crystal	symmetry	system	theory	remark	result	experiment
CaF2-type PtGa2	-	silicon incorporated on the gallium sublattice (Si_Ga), sublattice concentration 1/16	PBEsol	doubtful	density of states within about 0.4 eV of the Fermi level 0.427 states/eV per atom	-
orthorhombic InGa4As5	Imm2, #44	(100)-oriented surface, thickness t = 8.3 Å	LDA	-	electron affinity 4.05 eV	-
orthorhombic CoFe	Cmmm, #65	(010)-oriented surface, thickness t = 8.0 Å	EAM (force field)	-	surface energy 1.78 J/m2	-
alpha-GeSe	Pnma, #62	two-dimensional structure, 3L	HSE06	-	ionization energy 4.86 eV	GeSe (orthorhombic (GeS-type, Pnma)): ionisation energy = 5.47 eV (photoemission)
orthorhombic BaS2	Cmmm, #65	-	PET-MAD-S 1.6 (machine-learned potential)	-	formation energy -1.67 eV/atom	-
tetragonal Ba2SrTi3O9	P4mm, #99	neutral oxygen vacancy defect (Vac_O) (site 5 of 6), 30-atom supercell	PBE	doubtful: the moment doesn't fit the electron count, so bands are partly filled on this k-mesh	net spin moment of the cell 1.712 μB; largest spin moment on one atom 0.270 μB	-
trigonal InGaN2	P3m1, #156	(11-20)-oriented surface, thickness t = 6.7 Å	HSE06@PBE	-	ionization energy 6.16 eV	-
HfTi	C2	(100) surface, 10.5 Å film	PBEsol	-	work function 3.77 eV	-
orthorhombic InGaS2	Pmn21, #31	(100)-oriented surface, thickness t = 5.7 Å	HSE06@PBE	-	computed smallest direct gap 1.592 eV	-
monoclinic GeSi5N8	Pm, #6	-	PBEsol	-	lattice constant a 7.678 Å; lattice constant b 2.939 Å; lattice constant c 7.701 Å; density 3.580 g/cm³; mean distance to the nearest neighbour 1.742 Å; β of the conventional cell 119.8 °	-
θ-Al2O3	-	(100)-oriented surface, thickness t = 5.7 Å	MACE-MPA-0 (machine-learned potential)	-	surface energy 0.58 J/m2	Al2O3 (phase not stated): mean surface energy = 0.905 J/m² (polycrystal)
Ga5PAs4	R3m	(11-20) surface, 6.0 Å film	PBEsol	-	mean distance to the nearest neighbour 2.413 Å; distance between the film's outermost nuclei 4.507 Å; shortest distance between two atoms 2.321 Å	-
Mn3Si	Fm-3m	neutral Mn vacancy (next to 4 Mn and 4 Si), 32-atom cell, Mn-rich	PBE	doubtful	formation energy 1.26 eV	-
monoclinic Bi4P4Te3S3	P2/m, #10	-	AM05	doubtful: the cell and its end members may not have kept one structure	energy of mixing from Bi2P2Te3 and Bi2P2S3 in the R-3m structure 10.35 meV/atom	-
trigonal LiIO3	P3, #143	silicon incorporated on the iodine sublattice (Si_I), sublattice concentration 1/6	r²SCAN	-	substitution energy -3.83 eV	-
BiSb3Te6	-	two-dimensional structure	PBEsol	-	formation energy -0.11 eV/atom	-
PbHgSeTe	P63mc	sheet, 2 layers	HSEsol	doubtful: the step to a band edge, which was taken from another method's bands, may not hold here	ionization energy 5.89 eV	-
rhombohedral MgSc	R-3m, #166	neutral magnesium interstitial (Mg_i), 32-atom host supercell, Sc-rich regime	r²SCAN	doubtful: it includes the strain energy of another functional's geometry	formation energy 1.97 eV	-
cubic Mg3Ni20B6	Fm-3m, #225	-	SevenNet-l3i5 (machine-learned potential)	-	formation energy -0.32 eV/atom	-
rhombohedral CdSnAs2	R-3m, #166	(11-20)-oriented surface, thickness t = 6.0 Å	RPBE	-	density of states within about 0.2 eV of the Fermi level 0.738 states/eV per atom	-
monoclinic Fe5CoNi4	P2/m, #10	(110)-oriented surface, thickness t = 6.4 Å	PBEsol	-	mean distance to the nearest neighbour 2.393 Å; distance between the film's outermost nuclei 5.685 Å; shortest distance between two atoms 2.370 Å	-
t-BaSnF4	-	two-dimensional structure, 1 monolayer	PBE+D3	-	cleavage energy 0.29 J/m2	-
hexagonal ZrN	P63/mmc, #194	neutral interstitial hydrogen atom (H_i), 36-atom supercell	PBE	-	largest shift of a host atom 0.046 Å	-
hexagonal Ni3Ge2	P-6m2, #187	-	PBEsol	-	lattice constant a 3.871 Å; lattice constant c 4.869 Å; density 8.446 g/cm³; mean distance to the nearest neighbour 2.336 Å; shortest distance between two atoms 2.235 Å	-
orthorhombic ZrO2	Pnma, #62	(010)-oriented surface, thickness t = 4.0 Å	HSE06	-	computed band gap 6.14 eV	bulk ZrO2 (P21/c): band gap = 5.5 eV
ferroelectric NaNO2	-	(010)-oriented surface, thickness t = 8.2 Å	HSE06@PBE	-	electron affinity 3.75 eV	-
trigonal CdZnSe2	P3m1, #156	(11-20)-oriented surface, thickness t = 6.2 Å	HSE06@PBE	-	computed band gap 2.77 eV	bulk CdZnSe2 (alloy, F-43m): band gap = 2.1 eV (experimental value quoted from Adachi's 2009 compilation)
triclinic Cd3Hg3Se2Te4	P1, #1	chlorine incorporated on the selenium sublattice (Cl_Se) (site 1 of 2), sublattice concentration 1/4	r²SCAN+D3(BJ)	doubtful: it includes the strain energy of another functional's geometry	substitution energy 0.21 eV	-
Pb3GeSi8	Cm	-	PBE	doubtful: it includes the strain energy of another functional's geometry	formation energy 0.31 eV/atom	-
rhombohedral HfZrTi2N4	R-3m, #166	(11-20)-oriented surface, thickness t = 6.3 Å	PBE	-	mean distance to the nearest neighbour 2.050 Å; distance between the film's outermost nuclei 4.587 Å; shortest distance between two atoms 1.970 Å	-
trigonal MgCd3Zn2S6	P3m1, #156	-	PBE	-	lattice constant a 4.045 Å; lattice constant c 19.99 Å	-
CoPtSi2	-	(010) film, about 12 Å thick (on the ordered crystal's own axes), with Ni for the outermost Pt	r²SCAN	-	computed band gap 0.00 eV	-